First-principles data

When KGaS2 (I4/mcm) is calculated with DFT (r2SCAN), the volume is 23.2 Å³ per atom. We ran PET-OMAD-S+D3(BJ) (machine-learned potential) on K2BrCl (No. 187) and found that its volume is 38.6 Å³ per atom. We ran DFT-PBEsol on NaBrCl2 (No. 166) and found that its volume is 25.6 Å³ per atom. When MgGa2O3Se (No. 1) is calculated with DFT (r2SCAN), the volume is 15.4 Å³ per atom. When LiTiRhGe (No. 216) is calculated with DFT (r2SCAN), the volume is 13.6 Å³ per atom. When Cu2TeI6 (R-3) is calculated with r²SCAN+D4, the volume is 35.7 Å³ per atom. We ran DFT (LDA) on ScRhNiCd (No. 216) and found that its volume is 14.8 Å³ per atom. We ran DFT (LDA) on B2 PdCu (at 4 GPa) and found that its volume is 12.4 Å³ per atom. As measured, PdCu (Pm-3m) at ambient pressure has a volume of 13.34 Å³/atom (diffraction). When La2GeTiO6 (No. 148) is calculated with MS0, the volume is 13.5 Å³ per atom. When In3Al3P5Sb (No. 156) is calculated with PET-MAD-S 1.6 (machine-learned potential), the volume is 24.3 Å³ per atom. We ran PET-MAD-S 1.6 (machine-learned potential) on CaMgTl2BrCl5 (No. 1) (at 1 GPa) (remark: doubtful) and found that its volume is 26.7 Å³ per atom. We ran DFT (LDA) on Ba2Ag (I4/mmm) and found that its volume is 38.3 Å³ per atom. We ran DFT-PBEsol on SrBePH (P3m1) and found that its volume is 14.7 Å³ per atom. We ran HSEsol on Al5P2As2N (R3m) and found that its volume is 19.0 Å³ per atom. We ran DFT (LDA) on Cd3HgS2Te2 (No. 156) (at 6 GPa) and found that its volume is 26.3 Å³ per atom. When CuCo3Pt2 (No. 10) is calculated with EAM (force field), the volume is 12.2 Å³ per atom. We ran hybrid DFT (HSE06) on Cd3HgSn4S4 (No. 8) (+2% strain applied along the [001] axis) and found that its volume is 26.1 Å³ per atom. We ran DFT (LDA) on YAsO2S (P3m1) and found that its volume is 14.6 Å³ per atom. We ran DFT-PBEsol on BaGeP (No. 187) and found that its volume is 26.0 Å³ per atom. When kesterite copper zinc germanium sulfide is calculated with PET-MAD-S 1.6 (machine-learned potential), the volume is 18.6 Å³ per atom. When carbon tetrafluoride phase II (at 1 GPa) is calculated with HSE06+D3 (remark: doubtful: the pseudopotential, basis or grid may have caused an error), the volume is 12.1 Å³ per atom. As measured, CF4 (C2/c) at ambient pressure has a volume of 13.28 Å³/atom (diffraction). We ran MACE-MPA-0 (machine-learned potential) on Ca2HfZrO6 (No. 12) and found that its volume is 12.9 Å³ per atom. We ran DFT (r2SCAN) on Pd2AgSn (No. 123) and found that its volume is 16.9 Å³ per atom. We ran DFT (r2SCAN) on GePb5C2 (No. 160) and found that its volume is 25.6 Å³ per atom. When TiNb2Mo (No. 216) is calculated with DFT-PBEsol, the volume is 16.4 Å³ per atom. When Al5P4As (Imm2) (at 4 GPa) is calculated with PET-MAD-S 1.6 (machine-learned potential), the volume is 20.0 Å³ per atom. When ZrOTe (No. 129) is calculated with LAK, the volume is 21.6 Å³ per atom. We ran PET-OMat-S (machine-learned potential) on TaMoRu4Rh2 (P4/mmm) and found that its volume is 14.5 Å³ per atom. When CsNaH2I4 (No. 97) is calculated with DFT (LDA), the volume is 33.2 Å³ per atom. We ran DFT (r2SCAN) on LiICl2 (No. 166) (remark: doubtful: it relaxed to a cell whose proportions differ from the given one's by over 8%) and found that its volume is 34.4 Å³ per atom. We ran PET-OMat-S (machine-learned potential) on In2GaP3 (R3) and found that its volume is 24.5 Å³ per atom. When Y3PdAg2 (No. 123) (at 1 GPa) is calculated with hybrid DFT (HSE06), the volume is 23.0 Å³ per atom.